DFT results

Within DFT-r2SCAN, orthorhombic KHgScTe3 [Cmcm] is found to have a mean atomic volume of 32.9 Å^3/atom. rhombohedral ZnGaSbTe [R3m] was studied in DFT-HSE06, where its calculated smallest direct gap equals 1.31 eV. Within linear response in PBEsol, with spin-orbit coupling, TaNb [Pm-3m] is found to have an e-ph coupling parameter in the presence of spin-orbit interaction of 1.09. ZnGa2SiN4 [Pmn21] was studied in DFT-r2SCAN, where its average electron effective mass equals 0.27 m_0. NaNiSb2 [P-3m1] was studied in DFT-r2SCAN, where its calculated band gap Eg equals 0.00 eV. Within DFT-PBEsol, tetragonal ThBiSb [I4/mmm] is found to have an ω_log of 8.7 meV and a product λ⟨ω²⟩ of EPC constant and mean square phonon frequency of 28 meV². Within DFT-PBEsol, tetragonal YCu2Si2 [I4/mmm] is found to have an electrical resistivity due to phonon scattering at 300 K along the least resistive direction of 8.67 μΩ·cm, a maximum-to-minimum directional resistivity ratio of 1.10 and a line resistivity at 8 nm linewidth and 300 K (square cross-section) of 25.7 μΩ·cm. Within DFT-r2SCAN, orthorhombic LiMg2TcN4 [Pmn21] is found to have a mass density of 3.48 g/cm³, a formation energy with respect to competing phases of -22 meV atom⁻¹ and a cohesive energy of 4.50 eV/atom. Within r2SCAN+rVV10, orthorhombic Li3YBi2 [Pmn21] is found to have a formation energy of -0.77 eV/atom. monoclinic SiSe2 [P21/c] was studied in DFT-HSE06, where its calculated smallest direct gap equals 3.34 eV. Within PBEsol, averaged at 300 K, KMg2Zn2P3 [R-3m] is found to have an avg. mh* of 0.47 m_0. Within DFT-HSE06, tetragonal ThOS [P4/nmm] is found to have a calculated band gap Eg of 2.05 eV. In the lab, it shows an optical gap of 2.22 eV (at an unstated temperature, by optical absorption, on a single crystal). Within DFT-r2SCAN, orthorhombic ordered MgIn0.5Ga0.5 [Pmmm] is found to have an integrated solar absorptance A_sol of an optically flat surface of 17 %, a LSPR quality factor −ε′/ε″ (λ = 250 nm) of 3.73, a 250 nm reflectivity of 84 % and a daylight transmittance at a film thickness of 10 nm of 13 %. Within r2SCAN with spin-orbit coupling, beta-Cu2HgI4 [I-42m] is found to have a proportion of conduction band edge spin polarization along one axis, r2SCAN meta-GGA of 50 %, a r²SCAN spin-splitting energy ΔE at the CBM of 2 meV, a spin splitting at the top of the valence band with the r2SCAN meta-GGA of 3 meV, a spin-orbit split-off energy ΔSO (r2SCAN) of 0.369 eV and a r²SCAN linear spin-splitting constant α_CBM of 0.16 eV Å. CuAu-I Ga0.5Al0.5As was studied in DFT-r2SCAN, where its Eg^dir (r2SCAN starting bands) equals 1.47 eV. Within DFT-r2SCAN, Ba2CdWO6 [P-3m1] is found to have an average electron effective mass of 1.77 m_0. tetragonal Sr6Hg4Si [P4/mmm] was studied in isotropic Eliashberg theory in r2SCAN, where its isotropic Eliashberg Tc (r2SCAN) equals 0.0 K. monoclinic Na2GaAlSi2O8 [P21] was studied in DFT-r2SCAN, where its mean atomic volume equals 12.9 Å^3/atom. Within DFT-r2SCAN, orthorhombic Li2GeWN4 [Pmn21] is found to have a mass density of 5.78 g/cm³, a formation energy with respect to competing phases of 34 meV atom⁻¹ and a cohesive energy of 4.89 eV/atom. MgNi6CdN2 [Fm-3m] was studied in DFT-r2SCAN, where its mean atomic volume equals 11.0 Å^3/atom. orthorhombic WFeP [Pnma] was studied in DFT-r2SCAN, where its charge-current spin polarization Pj (majority spin positive) equals 0.0 %, its lowest intraband plasma frequency over all polarization directions equals 1.64 eV, its max. eigenvalue of the ωp tensor equals 2.13 eV, its ρλ figure of merit equals 26.3 10⁻¹⁶ Ω m², its product of bulk resistivity and mean free path along the most favourable axis equals 18.8 10⁻¹⁶ Ω m² and its ρλ figure of merit along the least favorable axis equals 36.1 10⁻¹⁶ Ω m². tetragonal K4BaP2Se [I4/mcm] was studied in r2SCAN+rVV10, where its mean atomic volume equals 30.9 Å^3/atom. Within Boltzmann equation in PET-MAD, on a structure that the potential relaxed and DFT didn't, tetragonal RaBrF [P4/nmm] (temperature: 300) is found to have a MLIP-BTE ⟨κ_lat⟩ at 300 K of 0.65 W m-1 K-1, a lattice contribution to the thermal conductivity at 300 K, maximum over all directions (Boltzmann transport, machine-learnt potential) of 0.80 W m-1 K-1, a smallest principal value of the MLIP-based BTE lattice thermal conductivity tensor at 300 K of 0.36 W m-1 K-1, a κL anisotropy (max/min) at 300 K from the phonon BTE with an ML potential of 2.23, a mean lattice contribution to the thermal conductivity at 300 K with all elements monoisotopic (Boltzmann equation, machine-learnt potential) of 0.65 W m-1 K-1 and a mean relative phonon linewidth at 300 K (BTE, machine-learning potential) of 7.7 %. rhombohedral LiCaCl3 [R-3c] was studied in r2SCAN+rVV10, where its formation energy equals -2.49 eV/atom.